Calculated properties

Formula  Space group  Case  Theory  Remark  Result  measured
SrFe2ZrO6  P4/mmm, no. 123  -  r2SCAN meta-GGA  -  total magnetic moment per atom 0.6 μB per atom  -
AgBiNCl  R3m, no. 160  -  rev-vdW-DF2  -  theoretical Eg 0.7 eV  -
PbHgS2  R3m, no. 160  external pressure of 1.5 GPa  r2SCAN+D3(BJ)  -  mean atomic volume 23 Å^3/atom  -
TiNiSi4  R-3m  -  PET-OMat-S (machine-learned potential)  -  mean atomic volume 15 Å^3/atom  -
Ba2MgCl4I2  I4/mmm, no. 139  -  HSE06@PBE  -  theoretical Eg 4.7 eV  -
La2Ag4TlCd  P4/mmm, no. 123  -  GGA-PBE  -  lowest optical phonon frequency at Γ (imaginary shown as negative) -30.73 cm^-1  -
VZnAs  C2, no. 5  -  GGA-PBE  -  theoretical Eg 0.0 eV  -
ordered AlP0.4As0.6  R3m, no. 160  -  GFN1-xTB (tight binding)  -  incompressibility 68 GPa  -
HgCd2STe2  P3m1, no. 156  -  GGA-PBE  -  mass per unit volume 5.997 g/cm^3; mean nearest-neighbour distance 2.721 Å; unit-cell edge length a 4.532 Å; c 11.10 Å; average first-shell bond length around the Cd site 2.706 Å  -
NbSiO4  I41md  -  revTPSS  doubtful: it includes the strain energy of another functional's geometry  E_f -2.5 eV/atom  -
RuAs2  Pnnm  on the lattice of RuP2  GGA-PBEsol  doubtful: the gap is so narrow that the bands may be inverted  direction-averaged hole mass mh (harmonic mean) 0.250 m₀  -
Sr2HfZrO6  I4/m, no. 87  -  MACE-MPA-0 (machine-learned potential)  -  lowest optical phonon frequency at Γ (imaginary shown as negative) -84.94 cm^-1  -
potassium arsenide (K3As)  P6_3/mmc, no. 194  -  GW (G0W0@PBE)  -  theoretical smallest direct gap 0.503 eV  -
PtCu  P4/mmm, no. 123  external pressure of 6 GPa  PET-OMat-S (machine-learned potential)  without LO-TO splitting  ω_max(Γ) 238 cm^-1  -
CdMn3Te4  P-3m1, no. 164  NM calculation  GGA-PBE  -  DOS near EF (about ±0.4 eV) 0.996 states/eV per atom; E − EFM (FM-initialized reference) 576.4 meV per Mn atom  -
B1 zirconium carbide  -  -  PET-MAD-S 1.6 (machine-learned potential)  without LO-TO splitting  ω_max(Γ) 395 cm^-1  zone-centre TO phonon 13 THz (zone-centre optical mode, TO and LO not distinguished)
ordered Ga0.5Al0.5As  P3m1, no. 156  +1.2% isotropic strain within the (0001) plane  r2SCAN meta-GGA  -  direction-averaged hole mass mh (harmonic mean) 0.216 m₀; E(ε) − E(0) 3.438 meV per atom; average in-plane stress (σxx + σyy)/2 (tensile > 0) 2.029 GPa  -
HfTaCSi  P4/mmm  -  MACE-MPA-0 (machine-learned potential)  -  lowest optical phonon frequency at Γ (imaginary shown as negative) -110.0 cm^-1  -
NaLaVO4  I4mm, no. 107  -  GGA-PBE  doubtful  average first-shell bond length around the La site 2.344 Å  -
MoSeTe  Imm2, no. 44  Imm2 ordered phase, 65% dissimilar pairs  rev-vdW-DF2  -  mean atomic volume 23 Å^3/atom  -
cubic silver oxide  -  -1.5% isotropic strain within the (001) plane  PET-OMat-S (machine-learned potential)  -  mean atomic volume 19 Å^3/atom  unstrained Ag2O (Pn-3m): volume 17.50 Å³/atom (diffraction)
SnGe2Si3N8  Pm  +2% uniaxial strain along [001], other dimensions held  GGA-PBE  -  E(ε) − E(0) 4.374 meV per atom; applied uniaxial stress (σ > 0 for tension) 5.758 GPa  -
LiAg7  Fm-3m, no. 225  [001], [110] shear strain component = +4.5%  GGA-PBEsol  doubtful: the k-mesh, or the interpolation on it, may be too coarse  DOS near EF (about ±0.2 eV) 0.281 states/eV per atom  -
GaAl5N4As2  P3m1, no. 156  -1.5% isotropic strain within the (0001) plane  GGA-PBE  -  unit-cell edge length a 3.348 Å; c 17.38 Å; mass per unit volume 4.041 g/cm^3; mean nearest-neighbour distance 2.006 Å; minimum first-shell distance around As 2.323 Å; maximum first-shell As–neighbour separation r_max 2.490 Å  -
Pt2CoNiSi4  Pm, no. 6  -  PET-OMat-S (machine-learned potential)  -  E_f -0.6 eV/atom  -
ordered EuS0.5Te0.5  P4/mmm, no. 123  -  r2SCAN meta-GGA  -  mean carrier speed at the Fermi energy 1.345 10⁵ m/s; largest single-site spin moment (m_max) 6.549 μ_B  -
TiMoC  P3m1, no. 156  -  rev-vdW-DF2  -  theoretical Eg 0.0 eV  -
WMo3S4Se4  Cm, no. 8  uniaxial strain ε = +4.5% along [001]  MACE-MPA-0+D3(BJ) (machine-learned potential)  -  mean atomic volume 20 Å^3/atom  -
BaSnNb2O6  P4/mmm, no. 123  external pressure of 10 GPa  rev-vdW-DF2  -  DOS near EF (about ±0.2 eV) 0.296 states/eV per atom  -
TiSi3O8  R-3m, no. 166  R-3m ordered phase, 38% dissimilar pairs  PBEsol+U  doubtful: it includes the strain energy of another functional's geometry  energy per atom referenced to the R3m-ordered phase with 50% unlike pairs 1.521 meV per atom  -
WMoSe2Te2  P-6m2, no. 187  -  DFT-LDA  without LO-TO splitting  ω_max(Γ) 337 cm^-1  -
diplatinum silicide (Pt2Si)  I4/mmm, no. 139  +3.6% isotropic strain within the (110) plane  GGA-PBEsol  without LO-TO splitting  ω_max(Γ) 300 cm^-1  -